BaNiSe2O6 (No. 15), at 300 K / r2SCAN+U / phonon frequency below which 50% of the heat is carried: 44 cm⁻¹ / phonon frequency below which 90% of the heat is carried: 186 cm⁻¹
columbite Nb2CaO6 / DFT-r2SCAN (remark: without LO-TO splitting) / highest Γ-point phonon frequency: 907 cm⁻¹; vs expt.: highest zone-centre phonon 904 cm⁻¹ (powder, FT-Raman at room temperature)
TiS2 (No. 186) / r2SCAN+rVV10 / formation enthalpy: -1.51 eV per atom; vs expt.: TiS2 (hexagonal, P-3m1): formation enthalpy -407.1 kJ/mol (298 K)
ordered W0.75Mo0.25Te0.5Se1.5 (No. 187), at 600 K / r2SCAN+rVV10 / median phonon group velocity (heat-carrying modes, κ_max direction): 2.1 km/s / τ_median of heat carriers along the axis of largest κ: 23 ps
Ni7Ca3B2 (No. 166) / DFT-r2SCAN / free-carrier plasma frequency: 2.2 eV / RMS Fermi speed: 0.34 ×10⁶ m/s / logarithmic average phonon frequency ω_log: 23 meV / coupling-weighted RMS phonon energy: 35 meV / Eliashberg function moment 2∫ω α²F(ω) dω: 140 meV² / λ-weighted median phonon energy: 22 meV
wulfenite (PbMoO4) (I41/a) / DFT-r2SCAN / frequency of the highest polar LO mode: 893 cm⁻¹
MgBaSbF (No. 129), at 300 K / r2SCAN+rVV10 / phonon frequency at 50% of cumulative κ_lat (grain size 100 nm): 61 cm⁻¹ / phonon frequency at 90% of cumulative κ_lat (grain size 100 nm): 208 cm⁻¹
HgAg2GeS4 (No. 7) / DFT-r2SCAN / powder SHG coefficient: 40.7 pm/V / maximum SHG coefficient d for parallel pump and harmonic polarizations: 71.3 pm/V / nonlinear optical Miller delta δM: 0.160 pm/V
Sn2NiBa3O9 (No. 164) / r2SCAN+U / vib. free energy (50 K): 50 meV/atom / vib. free energy (100 K): 47 meV/atom / vib. free energy (200 K): 35 meV/atom / vib. free energy (298 K): 14 meV/atom / vib. free energy (600 K): -90 meV/atom / vib. free energy (1000 K): -286 meV/atom
double perovskite WCuSr2O6 / DFT-r2SCAN / average second-order on-site IFC of Sr atoms: 96 N/m / average second-order on-site IFC of Cu atoms: 189 N/m / average second-order on-site IFC of W atoms: 606 N/m / average second-order on-site IFC of O atoms: 199 N/m
Rb2CuCl4 (Cmce) / r2SCAN+rVV10 and HSE06 / electronic dielectric constant: 2.94 / ionic dielectric constant: 3.08 / n: 1.72 / n_max − n_min: 0.030 / R (below Eg): 0.069 / electronic polarisability: 18.1 Å³ per formula unit
ordered Ba1.5Sr0.5SnO3 (No. 164), p-type conduction / r2SCAN + spin-orbit coupling / thermopower S with 1e+18 carriers/cm³ at 900 K: 672 uV/K / thermopower S with 1e+19 carriers/cm³ at 900 K: 474 uV/K / thermopower S with 1e+20 carriers/cm³ at 900 K: 282 uV/K / thermopower S with 1e+21 carriers/cm³ at 900 K: 122 uV/K
WSr3O6 (No. 148), at 600 K / DFT-r2SCAN / phonon frequency below which 50% of the heat is carried: 46 cm⁻¹ / phonon frequency below which 90% of the heat is carried: 114 cm⁻¹
FeMnMg30O32 (No. 47), at 300 K / r2SCAN+U / phonon frequency below which 50% of the heat is carried: 75 cm⁻¹ / phonon frequency below which 90% of the heat is carried: 309 cm⁻¹
InAuSe2 (No. 121), at 300 K / r2SCAN+rVV10 / median phonon group velocity (heat-carrying modes, κ_max direction): 1.3 km/s / τ_median of heat carriers along the axis of largest κ: 13 ps
TiNb2O7 (Cm) / DFT-r2SCAN / powder SHG coefficient: 3.19 pm/V / maximum SHG coefficient d for parallel pump and harmonic polarizations: 7.31 pm/V / nonlinear optical Miller delta δM: 0.045 pm/V